In the lab, BN (hexagonal (h-BN), P63/mmc) shows a smallest direct gap of 6.4 eV (film, 300 K, photocurrent spectroscopy). At the WC level, BN (space group F-43m) ((110) in-plane biaxial strain of -1%) shows a computed minimum direct band gap of 8.740 eV.
At the PET-OMat-S (machine-learned potential) level, Pb2SnS2Se (space group I4/mmm) (remark: without LO-TO splitting) shows a highest Γ-point phonon frequency of 161 cm⁻¹.
According to PBE+D3, ordered AlP0.5Sb0.5 (space group P-4m2) has an effective mass of electrons of 0.20 m0.
According to PBE, ZnSiN2 (space group P3m1) ((10-10) in-plane biaxial strain of +2%) has a mh* (harmonic average over directions) of 0.507 m0, an E_strain of 8.779 meV atom⁻¹ and a mean in-plane stress (negative in compression) of 6.418 GPa.
In experiments on CuPd (Pm-3m), the band gap is 0 eV (metallic, no gap). According to PBEsol, CsCl-type CuPd has a computed band gap of 0.00 eV.
According to PBEsol, HfNbN (space group P3m1) (at the lattice parameters of HfMoN) has a resistivity ρ at 300 K of 26.6 μΩ cm.
When unstrained LaCo2B2 (I4/mmm) is measured, the resistivity is 70 μΩ cm (polycrystal, 300 K, DC four-probe). At the PBEsol level, LaCo2B2 (space group I4/mmm) (+3% strain along [001], no Poisson relaxation) shows a resistivity ρ at 300 K of 23.1 μΩ cm.
According to PBEsol, InAlPSb (space group P3m1) has a density of 4.493 g/cm^3, an average distance from each atom to its closest neighbor of 2.492 Å, a lattice parameter a of 4.248 Å, a unit-cell parameter c of 6.967 Å and an avg. NN distance at the P site (4 neighbors) of 2.532 Å.